{"formula": "Sc3LuN", "sg": "Pm-3m", "case": "with the lattice vectors of Sc3InN", "xc": "GGA-PBEsol", "average nearest-neighbor distance [Å]": 2.393, "average of the 12 shortest interatomic distances from the Lu site [Å]": 3.125}
{"formula": "ordered Sn1.5Ge1.5N4", "sg": "P-6", "case": "ε_biax = +2% in the (0001) plane", "xc": "GGA-PBE", "ε⊥ (normal to the (0001) plane) [%]": -0.665}
{"formula": "SnSe2 (stannic selenide)", "sg": "P63mc", "case": "with the lattice vectors of SnS2", "xc": "LDA", "Voigt–Reuss–Hill shear modulus [GPa]": 36.34, "Hill-averaged Young's modulus [GPa]": 95.19, "elastic stiffness c11 [GPa]": 163.1, "elastic stiffness c12 [GPa]": 68.67, "elastic stiffness c13 [GPa]": 52.13, "elastic stiffness c33 [GPa]": 103.5}
{"formula": "ordered MnS0.5Se0.5", "sg": "C2/m", "case": "uniaxial strain ∥ [001]: +1.6%", "xc": "LDA", "largest local spin magnetic moment μ_spin [μB]": 3.870, "hole effective mass mh* harmonically averaged over directions [m_e]": 0.217}
{"formula": "Ge5HfN8", "sg": "R-3m", "xc": "GGA-PBEsol", "remark": "doubtful", "E_form [eV per atom]": -0.27}
{"formula": "TaVO5", "sg": "Pmn21", "case": "with the lattice vectors of TaNbO5", "xc": "PBEsol+U", "hole effective mass mh* harmonically averaged over directions [m_e]": 2.346}
{"formula": "TiRuIrAl", "sg": "P4mm", "case": "9 GPa", "xc": "r²SCAN", "lowest Γ-point phonon frequency excluding acoustic modes (imaginary reported as negative) [cm^-1]": 152.6}
{"formula": "Cd7SSe2Te4", "sg": "Cm", "xc": "GGA-PBEsol", "calculated min. direct gap [eV]": 0.242}
{"formula": "HfTi2SiO8", "sg": "Pm", "case": "+1.5% uniaxial strain along [010]", "xc": "GGA-PBEsol", "hole effective mass mh* harmonically averaged over directions [m_e]": 1.762, "strain energy [meV atom⁻¹]": 2.602, "applied uniaxial stress (σ > 0 for tension) [GPa]": 5.391}
{"formula": "W2Ta2Si3Ge", "sg": "Pmm2", "xc": "GGA-PBEsol", "D_calc [g/cm3]": 12.04, "average nearest-neighbor distance [Å]": 2.567, "a-axis length [Å]": 3.020, "unit cell dimension b [Å]": 7.725, "c-axis length [Å]": 5.242, "average of the 12 shortest interatomic distances from the Ta site [Å]": 2.835}
{"formula": "trigonal K1.5Na0.5CrO4", "case": "uniaxial strain ∥ [0001]: +1%", "measured": "unstrained K1.5Na0.5CrO4 (P-3m1): volume = 15.97 Å³/atom (diffraction)", "xc": "GGA-PBEsol", "V/N [Å3/atom]": 15.8}
{"formula": "WMo2S4Se2", "sg": "P3m1", "case": "uniaxial strain ∥ [1-100]: +0.75%", "xc": "PBE0@PBE", "calculated min. direct gap [eV]": 2.267}
{"formula": "zinc-blende vanadium(III) nitride", "sg": "F-43m", "measured": "VN (Fm-3m): density = 6 g/cm³", "xc": "r²SCAN", "D_calc [g/cm3]": 5.025, "average nearest-neighbor distance [Å]": 1.910, "a-axis length [Å]": 4.411, "minimum distance from V to any other atom [Å]": 1.910}
{"formula": "NbWTa2S3Te3Se2", "sg": "P3m1", "case": "-3% biaxial strain in the (0001) plane", "xc": "r²SCAN", "remark": "doubtful: it includes the strain energy of another functional's geometry", "strain energy [meV atom⁻¹]": 16.95}
{"formula": "LiZr2NiIn", "sg": "Cmmm", "case": "ε_biax = -1% in the (001) plane", "xc": "GGA-PBE", "remark": "doubtful", "d_max from Zr to its first coordination shell [Å]": 3.543}
{"formula": "1T-vanadium(IV) telluride", "sg": "P-3m1", "xc": "GGA-PBEsol", "remark": "without LO-TO splitting", "top zone-centre optical mode [cm^-1]": 292}
{"formula": "GeSi2O6", "sg": "C222", "case": "3 GPa", "xc": "GGA-PBEsol", "V/N [Å3/atom]": 14.3}
{"formula": "NaMn2InTe4", "sg": "I-42m", "case": "+4.5% uniaxial strain along [110]", "xc": "GGA-PBE", "a-axis length [Å]": 6.766, "c-axis length [Å]": 12.23, "D_calc [g/cm3]": 4.501, "average nearest-neighbor distance [Å]": 2.790, "distance from sodium to the closest atom in its first coordination shell [Å]": 3.060, "d_max from Na to its first coordination shell [Å]": 3.063}
{"formula": "AuTl3", "sg": "Pm-3n", "xc": "optB88-vdW", "remark": "doubtful", "density of states N(E) averaged over approximately EF ± 0.2 eV [states/eV per atom]": 0.393}
{"formula": "Y3TaO7", "sg": "Cmcm", "xc": "r²SCAN", "remark": "doubtful: it includes the strain energy of another functional's geometry", "ΔE relative to C2221 [meV atom⁻¹]": 2.19}
{"formula": "TiMoN2O2", "sg": "C2/m", "case": "ε_biax = -0.5% in the (010) plane", "xc": "GGA-PBEsol", "a-axis length [Å]": 12.63, "unit cell dimension b [Å]": 3.733, "c-axis length [Å]": 6.560, "D_calc [g/cm3]": 4.580, "average nearest-neighbor distance [Å]": 1.847, "distance from oxygen to the closest atom in its first coordination shell [Å]": 1.801}
{"formula": "NiSi2", "sg": "Fm-3m", "measured": "volume = 13.17 Å³/atom (diffraction)", "xc": "GFN1-xTB (tight binding)", "V/N [Å3/atom]": 15.0}
{"formula": "ordered Hf0.5Ti0.5Si", "sg": "Cmmm", "xc": "GGA-PBEsol", "density of states N(E) averaged over approximately EF ± 0.2 eV [states/eV per atom]": 0.500}
{"formula": "Nb2CSi", "sg": "R-3m", "xc": "r²SCAN", "density of states N(E) averaged over approximately EF ± 0.2 eV [states/eV per atom]": 0.594, "Fermi-surface average of vF [10⁵ m/s]": 4.605}